Computed values

compound & symmetry & theory & theoretical band-gap energy [eV] & expt. \\
\hline
tetragonal Si2 Ta1 Zr2 & P4/mbm & DFT (r2SCAN) & 0.00 & - \\
rhombohedral O3 Ti1 V1 & R-3 & GW (G₀W₀@r2SCAN) & 0.90 & - \\
KBa2LaS4 & P2/m & hybrid DFT (HSE06) & 2.37 & - \\
monoclinic Al1 Cu1 Fe1 O4 & P21 & hybrid DFT (HSE06) & 3.23 & - \\
tetragonal Cl6 K2 Pt1 & I4/m & r2SCAN+rVV10 & 1.97 & - \\
monoclinic S1 Se1 Sn1 & C2/m & hybrid DFT (HSE06) & 1.19 & S1 Se1 Sn1 (alloy, P-3m1): band gap = 1.59 eV (nanostructure, diffuse reflectance) \\
monoclinic As3 Cd2 I1 & C2/c & hybrid DFT (HSE06) & 1.44 & - \\
rhombohedral B2 Ge1 Ni2 O6 & R-3 & hybrid DFT (HSE06) & 3.99 & - \\
tetragonal Hf3 Ru2 Tc1 & P4/mmm & DFT (r2SCAN) & 0.00 & - \\
rhombohedral In2 Mn1 O6 Ti1 & R3 & hybrid DFT (HSE06) & 2.53 & - \\
orthorhombic Fe1 Gd2 O7 Sb1 & Imma & hybrid DFT (HSE06) & 3.40 & Fe1 Gd2 O7 Sb1 (cubic pyrochlore, Fd-3m): band gap = 2.15 eV (powder, UV-visible absorption) \\
orthorhombic Ni6 Sn6 Sr1 & Immm & DFT (r2SCAN) & 0.00 & - \\
RuPd & P4/nmm & hybrid DFT (HSE06) & 0.00 & - \\
Mg3MoN4 & C2/m & hybrid DFT (HSE06) & 2.71 & - \\
orthorhombic Nb2 Pd3 Rh3 & Pmmm & DFT (r2SCAN) & 0.00 & - \\
tetragonal Br5 Cl2 K3 Mn2 & I4/mmm & hybrid DFT (HSE06) & 4.66 & - \\
TiNb2Te6 & C2/m & hybrid DFT (HSE06) & 0.00 & - \\
TiFeNiAl & F-43m & DFT (r2SCAN) & 0.00 & - \\
tetragonal S1 Sc1 Zr1 & P4/nmm & hybrid DFT (HSE06) & 0.00 & - \\
Sr2UN3 & Fddd & hybrid DFT (HSE06) & 2.19 & - \\
C10H9ClN2O & P-1 & hybrid DFT (HSE06) & 4.00 & - \\
monoclinic Ag1 Al1 Se1 Te1 & Cc & GW (G₀W₀@r2SCAN) & 2.40 & - \\
triclinic Cs2 F6 Rb1 Ti1 & P-1 & r2SCAN+U & 2.01 & - \\
half-Heusler ScNiBi & F-43m & hybrid DFT (HSE06) & 0.26 & - \\
cubic Ca1 Hf1 O6 Sr1 Ti1 & F-43m & hybrid DFT (HSE06) & 4.14 & - \\
BaAu2GeSe4 & I222 & hybrid DFT (HSE06) & 1.04 & - \\
ScTiRuO6 & P-31c & DFT (r2SCAN) & 1.23 & - \\
orthorhombic Fr2 Pt1 S2 & Immm & hybrid DFT (HSE06) & 2.26 & - \\
chalcomenite (CuSeO3·2H2O) & - & DFT (r2SCAN) & 1.76 & - \\
tetragonal Cu1 Ga3 Y1 & I4mm & DFT (r2SCAN) & 0.00 & - \\
KPbBr3 & R3c & hybrid DFT (HSE06) & 3.27 & - \\
monoclinic As6 Ca3 Sc2 Zr1 & C2/m & hybrid DFT (HSE06) & 0.00 & - \\